With r2SCAN+U+rVV10, we obtain for monoclinic CoSn₂O₆ (P2₁) a maximum on-site magnetic moment of 2.69 μB, a magnetic polarization J of 0.06 T and an E(lowest non-FM order) − E(FM) of 15 meV per magnetic atom. Calculations on Rb3Ba7Ni5Ir5O30 (R3m) with r²SCAN (remark: the magnetic order is undecided) yield a maximum on-site magnetic moment of 1.77 μB, a magnetic polarization J of 0.14 T, a magnitude of the spin polarisation P at the Fermi energy of 43 % and an E(lowest non-FM order) − E(FM) of -5 meV per magnetic atom. With HSE06, we obtain for tetragonal Cu₃ZnBeO₅ (P4₂mc) a maximum on-site magnetic moment of 0.71 μB, a magnetic polarization J of 0.11 T and an E(lowest non-FM order) − E(FM) of -5 meV per magnetic atom. With r2SCAN+rVV10, we obtain for triclinic Bi₂ZnFeTe₅ (P-1) a maximum on-site magnetic moment of 3.08 μB, a magnetic polarization J of 0.00 T and an E(lowest non-FM order) − E(FM) of -205 meV per magnetic atom. With r²SCAN, we obtain for tetragonal CrNb₁₅O₁₃ (P4/mmm) (remark: the magnetic order is undecided) a maximum on-site magnetic moment of 1.24 μB, a magnetic polarization J of 0.03 T, a magnitude of the spin polarisation P at the Fermi energy of 15 % and an E(lowest non-FM order) − E(FM) of 2 meV per magnetic atom. Calculations on BiCoMn2O6 (Pbcm) with r2SCAN+U+rVV10 yield a maximum on-site magnetic moment of 3.28 μB, a magnetic polarization J of 0.00 T and an E(lowest non-FM order) − E(FM) of -52 meV per magnetic atom. Calculations on orthorhombic CrMn₃Al₂B₄ (Pmm2) with PBEsol yield a maximum on-site magnetic moment of 0.55 μB, a magnetic polarization J of 0.00 T, a magnitude of the spin polarisation P at the Fermi energy of 0.00 % and an E(lowest non-FM order) − E(FM) of -12 meV per magnetic atom. With r²SCAN, we obtain for Fe2CoSi (P4/nmm) a maximum on-site magnetic moment of 2.79 μB, a magnetic polarization J of 1.52 T, a magnitude of the spin polarisation P at the Fermi energy of 26 % and an E(lowest non-FM order) − E(FM) of 112 meV per magnetic atom. Experimentally, Fe2CoSi (F-43m) has a saturation moment per atom of 1.22 μB (polycrystal, 5 K, SQUID magnetometry at 5 T).